Formula & Symmetry & Case & Theory & Remark & Result & experiment \\
\hline
Hf₂ZrVTe₈ & P3̄m1, #164 & - & PBE+D3(BJ) & - & net magnetic moment 0.11 μB/atom & - \\
SnGeSi & Imm2 & - & PET-OMat-S (machine-learned potential) & - & volume 26.2 Å³/atom & - \\
Pb₂TiSnO₆ & I4mm, #107 & +1.6% biaxial strain in the (001) plane, other dimensions held & MACE-MPA-0 (machine-learned potential) & - & energy relative to the unstrained cell 6.485 meV/atom; mean in-plane stress, positive in tension 4.593 GPa & - \\
gamma-Si3N4 & Fd-3m & - & DFT-PBE & doubtful: it includes the strain energy of another functional's geometry & formation energy -0.95 eV/atom & formation enthalpy -776 kJ/mol (powder, oxide melt drop solution calorimetry) \\